First-principles data

| Compound | Space group | Case | Theory | Remark | Result | experiment |
|---|---|---|---|---|---|---|
| NbW4Mo | P3m1 | - | PET-OMat-S (machine-learned potential) | without LO-TO splitting | highest optical phonon frequency at Γ 250 cm^-1 | - |
| A15 V3Ga | Pm-3n | - | HSE06 hybrid DFT | - | volume per atom 13.3 Å^3/atom | - |
| Nb4MoN5 | Amm2 | - | SCAN+rVV10 | - | near-Fermi-level density of states (DOS, window half-width ≈ 0.2 eV) 0.262 states/eV per atom | - |
| wurtzite InAs | P63mc | +1% uniaxial strain along [11-20] | GFN1-xTB (tight binding) | - | volume per atom 28.2 Å^3/atom | unstrained InAs (F-43m): volume = 27.79 Å³/atom (diffraction) |
| ScNi₂Al | P6₃/mmc, hexagonal | - | HSE06 hybrid DFT | - | E_f -0.63 eV atom⁻¹ | - |
| Ba₂SrZn | P4mm, tetragonal | - | HSEsol+SOC | - | calculated energy band gap 0.00 eV | - |
| ZrAuIn | F4̄3m, cubic | - | r2SCAN meta-GGA | - | calculated lowest direct band-gap energy E_dir 0.764 eV | - |
| Ca₅S₄Se | C2/m, monoclinic | - | PET-OMat-S (machine-learned potential) | - | K0 52 GPa | - |
| SrSe₂ | I4/mmm, tetragonal | - | HSE06 hybrid DFT | - | calculated energy band gap 0.00 eV | - |
| Cr₃Al | Fm3̄m, cubic | on the lattice of Co3Al | DFT (PBEsol) | - | softest optical mode frequency at q = 0 (negative if unstable) 240.5 cm^-1 | - |
| BaCaHgF₆ | Imm2, orthorhombic | - | r2SCAN+D4 | - | me* 0.74 m_0 | - |
| silver indium disulfide | R3̄m, rhombohedral | - | vdW-DF2 | - | E_f -0.50 eV atom⁻¹ | - |
| magnesium germanium nitride | I4̄2d, tetragonal | - | PET-OMat-S (machine-learned potential) | without LO-TO splitting | highest optical phonon frequency at Γ 709 cm^-1 | - |
| GeSnSe₂ | P4/mmm, tetragonal | - | HSE06 hybrid DFT | without LO-TO splitting | highest optical phonon frequency at Γ 107 cm^-1 | - |
| HgGaSTe | P3̄m1, trigonal | - | vdW-DF3-opt2 | - | E_f -0.29 eV atom⁻¹ | - |
| AsTaO₄ | Pnc2, orthorhombic | - | TASK | - | calculated energy band gap 3.73 eV | - |